DFT results

Calculations on TiGa3Si2 (No. 191) with r2SCAN meta-GGA yield a calculated electronic band gap of 0.00 eV.
Calculations on half-Heusler MnIrSb (No. 216) with r2SCAN meta-GGA yield a calculated electronic band gap of 0.00 eV.
With r2SCAN+U, we obtain for CaCu3HfTc3O12 (No. 148) a calculated electronic band gap of 0.58 eV.
With r2SCAN+rVV10, we obtain for NaMg2AlS4 (No. 82) a calculated electronic band gap of 3.63 eV.
Calculations on MoS3 (R-3) with HSE06 hybrid DFT yield a calculated electronic band gap of 0.84 eV.
Calculations on IrSi2O6 (P-1) with HSE06 hybrid DFT yield a calculated electronic band gap of 1.79 eV.
Calculations on AgBi2SbO6 (No. 60) with r2SCAN+rVV10 yield a calculated electronic band gap of 2.16 eV.
With r2SCAN+U+rVV10, we obtain for NiMo2O7 (No. 15) a calculated electronic band gap of 2.28 eV.
With r2SCAN+rVV10, we obtain for HfTe2 (No. 186) a calculated electronic band gap of 0.00 eV.
Calculations on RhPS (No. 29) with HSE06 hybrid DFT yield a calculated electronic band gap of 2.21 eV.
Calculations on Zr5BN4 (No. 87) with r2SCAN meta-GGA yield a calculated electronic band gap of 0.00 eV.
As measured, DyFeO3 (Pnma) has a band gap of 2.1 eV (nanostructure). Calculations on DyFeO3 (Pnma) with HSE06 hybrid DFT (remark: 4f levels left out) yield a calculated electronic band gap of 3.62 eV.
With r2SCAN meta-GGA, we obtain for CaAg2HfO4 (No. 15) a calculated electronic band gap of 2.49 eV.
With r2SCAN meta-GGA, we obtain for Ir2SnGe (No. 59) a calculated electronic band gap of 0.00 eV.
With r2SCAN meta-GGA, we obtain for PdTi2O6 (No. 14) (without spin polarization) a calculated electronic band gap of 0.58 eV.
Calculations on CuInSnGeAs4 (I-4) with r2SCAN meta-GGA yield a calculated electronic band gap of 0.00 eV.
With HSE06 hybrid DFT, we obtain for Na2CoAlO4 (No. 7) a calculated electronic band gap of 3.37 eV.
With DD-RSH-CAM with spin-orbit coupling, we obtain for LaMoN3 (No. 33) a calculated electronic band gap of 1.68 eV.
Experimentally, Zn2SiO4 (willemite, R-3) has a band gap of 5.4 eV. With r2SCAN meta-GGA, we obtain for Zn2SiO4 (P21/c) a calculated electronic band gap of 3.38 eV.
In experiments on ZnTe (sphalerite, F-43m), the band gap is 2.25 eV (at Γ). Calculations on ZnTe (No. 136) with HSE06 hybrid DFT yield a calculated electronic band gap of 2.41 eV.
With r2SCAN+U, we obtain for Cu2CoScO5 (P-1) a calculated electronic band gap of 0.95 eV.
With HSE06 hybrid DFT, we obtain for Ni2CdPb (Fm-3m) a calculated electronic band gap of 0.00 eV.
Calculations on Cs4Pt(N3)2 (No. 122) with HSE06 hybrid DFT yield a calculated electronic band gap of 2.77 eV.
Calculations on LuNiO3 (No. 62) with r2SCAN meta-GGA yield a calculated electronic band gap of 0.00 eV.
Calculations on Ti4MnAl3 (No. 123) with DFT (PBEsol) yield a calculated electronic band gap of 0.00 eV.
Calculations on monoclinic Ag3VO4 with r2SCAN meta-GGA yield a calculated electronic band gap of 1.14 eV.
Calculations on Ru3Si (No. 82) with r2SCAN meta-GGA yield a calculated electronic band gap of 0.00 eV.
Calculations on HfSnN2 (No. 166) with HSE06 with spin-orbit coupling yield a calculated electronic band gap of 0.07 eV.
Calculations on Be4Ga2Ge3SiN10 (No. 3) with r2SCANh yield a calculated electronic band gap of 3.70 eV.
Calculations on MgAl2O4 (Pmn21) with r2SCAN meta-GGA yield a calculated electronic band gap of 4.47 eV.
With r2SCAN+U, we obtain for GaAlV4O8 (No. 119) a calculated electronic band gap of 0.39 eV.
Calculations on K4PbO4 (P-1) with DD-RSH-CAM with spin-orbit coupling yield a calculated electronic band gap of 5.28 eV.